First-principles data

At the PBE level, the (11-20) face of ferroelectric lithium tantalate in No. 161 (10.3 Å slab) (remark: doubtful: it includes the strain energy of another functional's geometry) shows a surface energy per unit area of 1.13 J/m^2.

According to PBE, a neutral N vacancy defect (Vac$_\text{N}$) (next to 1 Ge and 2 Si) in ordered Ge$_{0.5}$Si$_{2.5}$N$_{4}$ in No. 82 (periodic cell with 28 atoms) has a total magnetization of the cell of 0.999 Bohr magnetons and a largest atomic spin magnetic moment of 0.163 Bohr magnetons.

According to PBEsol, a thin film exposing the (001) face of indium tantalate (roughly 8 Å in thickness, outermost O sites occupied by Se) has an EA of 5.52 eV.

At the PET-MAD-S 1.6 (machine-learned potential) level, the (0001) face of quartz (silica) in No. 152 (9.1 Å slab) shows a surface energy per unit area of 2.53 J/m^2. As measured, SiO2 (quartz, P3121) has a mean surface energy of 0.78 J/m² (powder).

At the MACE-MPA-0 (machine-learned potential) level, AgCuIn4 in I422 shows a Voigt–Reuss–Hill shear modulus of 11.94 GPa, a polycrystalline Young's modulus (Hill) of 33.35 GPa, an elastic modulus C$_{11}$ of 73.27 GPa, an elastic modulus C$_{12}$ of 46.89 GPa, an elastic modulus C$_{13}$ of 41.87 GPa and an elastic modulus C$_{33}$ of 75.47 GPa.

At the PET-OMat-S (machine-learned potential) level, TiNiSi in F-43m shows a cell volume per atom of 14.5 Å³ per atom. Measurements on TiNiSi (Pnma) find a volume of 13.19 Å³/atom (diffraction).

At the PBE level, Fe$_{5}$PtNi$_{4}$ in No. 47 shows a DOS near E$_{F}$ (about ±0.2 eV) of 0.622 states/eV per atom, a spin polarization near the Fermi level of -43.08 %, a Voigt–Reuss–Hill shear modulus of 86.54 GPa, a polycrystalline Young's modulus (Hill) of 225.4 GPa, a largest atomic spin magnetic moment of 2.752 Bohr magnetons and a Voigt-Reuss-Hill Poisson ratio ν$_{VRH}$ of 0.302.

According to PBE, the (110) face of cubic boron arsenide (5.1 Å slab) has a surface energy per unit area of 1.49 J/m^2.

At the PBEsol level, S incorporated on the O sublattice (S$_\text{O}$) (next to 1 Hf, 1 Ti and 1 Zr) in ordered Hf$_{0.5}$Zr$_{0.25}$Ti$_{0.25}$O$_{2}$ in No. 21 (1 out of 32) (remark: doubtful) shows a ΔE$_{sub}$ of 4.06 eV.

At the rev-vdW-DF2 level, FeRhGe in No. 189 (remark: doubtful: it includes the strain energy of another functional's geometry) shows a formation enthalpy of -0.17 eV/atom.

According to LDA, GeSnSiN$_{4}$ in No. 24 (remark: doubtful: the cell and its end members may not have kept one structure) has an alloy formation enthalpy from the I-42d parent compounds GeSi$_{2}$N$_{4}$ and GeSn$_{2}$N$_{4}$ of 13.31 meV per atom.

According to r2SCAN, the (11-20) face of ordered In$_{0.75}$Ga$_{0.25}$N in No. 160 (8.6 Å slab) (remark: doubtful: it includes the strain energy of another functional's geometry) has a surface energy per unit area of 1.46 J/m^2.

At the PBE level, HfGeSi$_{2}$O$_{8}$ in No. 4 (remark: doubtful: it includes the strain energy of another functional's geometry) shows a formation enthalpy of -2.55 eV/atom.

At the PBEsol level, ordered Ge$_{0.5}$Si$_{0.5}$O$_{2}$ in No. 20 shows a mass density of 2.947 g/cm3, an avg. NN distance r$_{NN}$ of 1.666 Å, a cell length a of 10.00 Å, a lattice parameter b of 10.01 Å, a c lattice constant of 7.415 Å and a mean nearest-neighbour (NN) distance of germanium for a coordination number of 4 of 1.750 Å.

According to r2SCAN, the (11-20) face of ordered W$_{0.5}$Mo$_{0.5}$N in No. 156 (4.4 Å slab) has a DOS near E$_{F}$ (about ±0.2 eV) of 0.414 states/eV per atom.

At the PBE+D4 level, ordered Cd$_{0.6}$Hg$_{0.4}$S$_{0.8}$Se$_{0.2}$ in No. 8 shows a calculated HOMO-LUMO gap of 0.057 eV.

At the LAK level, B incorporated on the Si sublattice (B$_\text{Si}$) (site 2 of 2) in ordered Hf$_{0.5}$Zr$_{0.5}$SiO$_{4}$ in No. 119 (doped with 25% boron) shows a total magnetization of the cell of 1 Bohr magnetons and a largest atomic spin magnetic moment of 0.209 Bohr magnetons.

According to r2SCAN, Ta substituting for Zr in Hf2Zr2CN3 in R-3m (1 in 8) has a ΔE$_{sub}$ of 1.93 eV.

According to PBEsol, the (0001) face of hexagonal germanium dioxide (9.5 Å slab) (remark: doubtful) has an avg. NN distance r$_{NN}$ of 1.760 Å, a vertical distance between the film's topmost and bottommost nuclei of 7.151 Å and a minimum interatomic distance of 1.752 Å.

According to r2SCAN, InAlAsSb in P3m1 has a cell length a of 4.329 Å and a c lattice constant of 21.36 Å.

According to GFN1-xTB (tight binding), As incorporated on the Si sublattice (As$_\text{Si}$) (site 1 of 3) in ordered Ge$_{0.7}$Si$_{0.3}$ in No. 8 (1 out of 9) has a calculated largest energy gap near the Fermi level of 0.307 eV and a calculated HOMO-LUMO gap of 0.000 eV.

According to PBEsol, the (10-10) face of ordered Ga$_{0.5}$In$_{0.5}$N in No. 166 (4.5 Å slab) has an electron work function of 5.03 eV.

At the PBEsol level, Ga substituting for Ge (site 5 of 5) in SiGe5N8 in Pm (1 in 10) shows a cell length a of 7.993 Å, a lattice parameter b of 3.054 Å, a c lattice constant of 8.025 Å, an average of the 4 shortest interatomic distances from the doping site of 1.893 Å and a change in cell volume per atom of 0.853 %.

According to PET-MAD-S 1.6 (machine-learned potential), SrZnNF in No. 129 has a cell volume per atom of 14.2 Å³ per atom.